Simulation summary

Sr2PbGeO4 (space group Pmm2, orthorhombic) was studied in DFT-PBEsol, where its formation enthalpy equals -1.99 eV atom⁻¹. Within PET-OMat-S (machine-learned potential), W2Cu3Zn (space group P4/mmm) is found to have a C44 of 115.6 GPa, a Poisson's ratio νH in the Hill approximation of 0.331, a longitudinal acoustic velocity (polycrystalline average) of 4.571 km/s, a polycrystalline shear wave velocity of 2.299 km/s and an elastic Debye temperature θD of 321.4 K. Within DFT-PBEsol, EuFeCoP2 (space group I-4m2, tetragonal) is found to have a polycrystalline shear wave velocity of 3.123 km/s and an elastic Debye temperature θD of 420.8 K. Within DFT-r2SCAN, HgNi (space group Pm-3m) is found to have an electronic density of states near the Fermi level (within about 0.2 eV) of 0.594 states/eV per atom and an average electron speed at the Fermi level of 5.666 10⁵ m/s. SrAg2GeSi (space group I4mm, tetragonal) was studied in DFT-PBEsol, where its V/N equals 20.2 Å3/atom. Within DFT (LDA), cesium niobate (space group R3m, rhombohedral) is found to have an average electron effective mass of 1.15 m_0. Within DFT-r2SCAN, Si4C3Ge (space group I-42m, tetragonal) (under uniaxial strain of +0.8% in the [001] direction) is found to have a strain energy of 0.605 meV per atom and an axial stress under uniaxial loading (tensile positive) of 1.993 GPa. RbCdBiBr3Cl3 (space group P1, triclinic) was studied in DFT-HSE06, where its average electron effective mass equals 0.98 m_0. CdHg2ZnS4 (space group Cm, monoclinic) (under uniaxial strain of -0.5% in the [100] direction) was studied in GW (G0W0@HSE06), where its calculated bandgap energy equals 1.51 eV. TaV5 (space group Cmmm) was studied in optB88-vdW, where its calculated bandgap energy equals 0.00 eV. Ba2SrWO6 (space group C2/m, monoclinic) was studied in Hartree-Fock, where its V/N equals 16.3 Å3/atom. Within HSEsol, Ni4Au (space group R-3m, rhombohedral) (at a pressure of 6 GPa) (remark: doubtful: the cell isn't fully relaxed) is found to have a V/N of 12.0 Å3/atom. SrSe3 (space group Pc) was studied in DFT-r2SCAN, where its V/N equals 29.1 Å3/atom. Within SevenNet-0 (machine-learned potential), TiWCN (space group Amm2, orthorhombic) is found to have an incompressibility of 261 GPa. Within DFT-r2SCAN, Heusler Co2FeSi (+2.25% biaxial strain parallel to (001)) is found to have a V/N of 11.2 Å3/atom. Within HSE06+D3, Pb2CdI6 (space group P-31m, trigonal) (-2.25% biaxial strain parallel to (0001)) is found to have a V/N of 41.1 Å3/atom. Within PET-OMat-S (machine-learned potential), TiNbAl2 (space group P4/mmm, tetragonal) is found to have a polycrystalline shear modulus in the Voigt-Reuss-Hill approximation of 64.60 GPa, an isotropic Young's modulus in the Voigt–Reuss–Hill (VRH) scheme of 166.3 GPa, a C11 of 177.5 GPa, a C12 of 138.8 GPa, a C13 of 88.66 GPa and a C33 of 187.7 GPa. Within DFT-HSE06, wurtzite indium phosphide (space group P6_3mc, hexagonal) (+1.5% strain along [1-100], no Poisson relaxation) is found to have a calculated Eg (direct) of 1.360 eV, a strain energy of 1.958 meV per atom and an axial stress under uniaxial loading (tensile positive) of 1.770 GPa. As measured, InP (P63mc) has a band gap of 1.42 eV (nanostructure, 300 K, photoluminescence). Within optPBE-vdW, Ag2InGaSeTe3 (space group P1) is found to have a V/N of 32.2 Å3/atom. Cu2ZnSiS2Te2 (space group C2, monoclinic) (-1.5% biaxial strain parallel to (001)) was studied in DFT-PBEsol, where its V/N equals 21.1 Å3/atom. MgBeSe2 (space group P-4m2, tetragonal) was studied in DFT-r2SCAN, where its calculated bandgap energy equals 3.31 eV. Bi3S3O2 (space group I4/mmm, tetragonal) was studied in HSE06+D3(BJ), where its calculated bandgap energy equals 0.73 eV. Within DFT-PBEsol, Ca2IrH5 (space group I4mm, tetragonal) (remark: without LO-TO splitting) is found to have a maximum zone-center phonon frequency (no LO-TO splitting) of 1976 cm-1. HfSiO4 (space group I41/amd) (+2% biaxial strain in the (100) plane) was studied in DFT-r2SCAN, where its strain energy equals 14.54 meV per atom and its average in-plane normal stress (+ tensile, − compressive) equals 10.38 GPa. Within MACE-MPA-0 (machine-learned potential), BiNbO4 (space group C2/c) (+2% biaxial strain in the (001) plane) is found to have a V/N of 13.8 Å3/atom. In the lab, unstrained BiNbO4 (P-1) shows a volume of 13.55 Å³/atom (diffraction). Within GW (G0W0@r²SCAN), KYSSe (space group R3m, rhombohedral) is found to have a calculated bandgap energy of 3.65 eV. Within DFT-PBEsol, Ba2Mg2SeS3 (space group Pmm2, orthorhombic) is found to have a V/N of 25.4 Å3/atom. Within BEEF-vdW, Sr5SeS3Te (space group Cm, monoclinic) is found to have a V/N of 31.1 Å3/atom. K2CuIrH6 (space group P-3m1) (+1% biaxial strain in the (0001) plane, other dimensions held) was studied in DFT-r2SCAN, where its strain energy equals 0.481 meV per atom and its average in-plane normal stress (+ tensile, − compressive) equals 0.543 GPa. PdCd2Au (space group Fmmm) was studied in DFT-HSE06 (remark: doubtful: it relaxed to a cell whose proportions differ from the given one's by over 8%), where its electronic density of states near the Fermi level (within about 0.4 eV) equals 0.275 states/eV per atom, its maximum zone-centre vibrational frequency of the computational cell equals 160.2 cm-1 and its mixing enthalpy with respect to I4/mmm PdAu3 and I4/mmm PdCd3 equals -137.0 meV per atom. Within DFT-r2SCAN, delafossite PdCoO2 (space group R-3m) is found to have a lowest zone-center optical phonon frequency (negative if imaginary) of 162.1 cm-1. LaScNi2Sn2 (space group P-3m1, trigonal) was studied in DFT-HSE06, where its C33 equals 138.7 GPa, its C44 equals 48.26 GPa, its Poisson's ratio νH in the Hill approximation equals 0.272, its longitudinal acoustic velocity (polycrystalline average) equals 4.696 km/s, its polycrystalline shear wave velocity equals 2.627 km/s and its elastic Debye temperature θD equals 316.1 K.